Simulation summary

According to r2SCAN, L12 CrPt3 has a formation enthalpy of -0.3 eV atom⁻¹.

At the r2SCAN level, La3BiO7 in Cmcm shows a formation enthalpy of -2.9 eV atom⁻¹.

At the AFQMC on cohesion (with the RPA's size correction) level, Li2BeI4 in I-4 shows an atomisation energy per atom calculated with AFQMC of 2.884 eV atom⁻¹ and a correlation fraction of the cohesive energy (E_coh^corr/E_coh) of 31 %.

At the r2SCAN level, Mn2Co3Si in Cmmm shows a shear modulus of 123 GPa and an elastic modulus of 310 GPa.

At the PBEsol+DMFT at 600 K with a fixed double counting level, Fe3Ge in Pm-3m shows a percentage of magnetic-ion-derived states at the poorer edge of the DMFT gap Eg, reported as 0 if Eg is zero or set by a wide band of 0.00 % and a mean persistent Fe moment (DMFT) of 1.72 Bohr magnetons.

At the r2SCAN level, FeGe2 in I4/mcm shows a bulk elastic modulus of 117 GPa.

At the PBEsol+DMFT at 600 K, paramagnetic level, rutile niobium dioxide shows a ratio of the DMFT effective mass to the band mass of 1.20, a DMFT electronic specific heat coefficient per formula unit of 4.3 mJ/(mol K²), a DMFT instantaneous local magnetic moment of 1.439 Bohr magnetons, a long-lived local magnetic moment (DMFT) of 0.14 Bohr magnetons and an Eg (DMFT, paramagnetic) of 0.0 eV. In the lab, NbO2 (I41/a) shows a band gap of 0.88 eV.

According to r2SCAN, Mg3InN in Pm-3m has an average volume per atom of 17 Å³/atom.

At the r²SCAN+rVV10 level, the (20-1) surface of Cd5OS4 in P21 shows a surface energy γ of 0.6 J/m².

According to r²SCAN+rVV10, InSnF3 in Cm has a calculated VBM–CBM gap of 2.0 eV.

At the r2SCAN level, CsCl-type ZrZn shows a bulk resistivity times mean free path, ρ0λ of 59.1 10⁻¹⁶ Ω m², a (ρλ)_min (best transport axis) of 59.1 10⁻¹⁶ Ω m², a resistivity–mean free path product along the least favorable axis of 59.1 10⁻¹⁶ Ω m² and a degree of current spin polarization (negative when minority-spin dominated) of 0.00 %.

At the HSE06 level, Ag3PS4 in Pmn21 shows a calculated direct band gap of 2.24 eV. Experiment gives Ag3PS4 (Pmn21) a band gap of 2.43 eV (powder, diffuse reflectance).

At the r2SCAN level, the (103) surface of GdNi2B2 in I4/mmm shows a surface energy γ of 1.6 J/m².

According to r2SCAN, the (11-20) surface of Zr5TiN6 in P63/mcm has an E_vac − EF of 3.2 eV.

According to r²SCAN+rVV10, ZrTaSe4 in P2/m has an average volume per atom of 24 Å³/atom.

According to TASK, BaSn2Cl6 in C2/m has a TASK-calculated energy separation between the lowest direct gap and the fundamental gap of 0.00 eV.

At the r²SCAN+U level, V4O9 in Pnma shows a formation enthalpy of -2.4 eV atom⁻¹.

According to r2SCAN, the (150) surface of Ti2ZnN in Cmcm has a surface energy γ of 1.8 J/m².

According to r²SCAN+U, Ni2Ge3O8 in C2/m has a maximum local magnetic moment of 1.68 Bohr magnetons, a μ0M of 0.00 T and an E(lowest non-FM order) − E(FM) of -2.1 meV per magnetic atom.

According to DD-r²SCANH with spin-orbit coupling, Ag3PSe4 in Pmn21 has a calculated VBM–CBM gap of 1.5 eV.

According to PBEsol+DMFT at 600 K with a fixed double counting, chromium aluminum carbide MAX phase (double counting: fixed, bands: pbesol, kelvin: 600) has a percentage of magnetic-ion-derived states at the poorer edge of the DMFT gap Eg, reported as 0 if Eg is zero or set by a wide band of 0.00 %.

At the HSE06 level, SnS2 in Fd-3m shows an average volume per atom of 24 Å³/atom.

According to r2SCAN, antiperovskite Ni3InN has a density of 8.96 g/cm³, a formation energy with respect to competing phases of -37 meV/atom, a cohesive energy Ec of 4.37 eV atom⁻¹ and a total density of states (TDOS) at EF of 0.30 per eV per atom.

At the r2SCAN level, LaPS in Pnma shows an average volume per atom of 23 Å³/atom.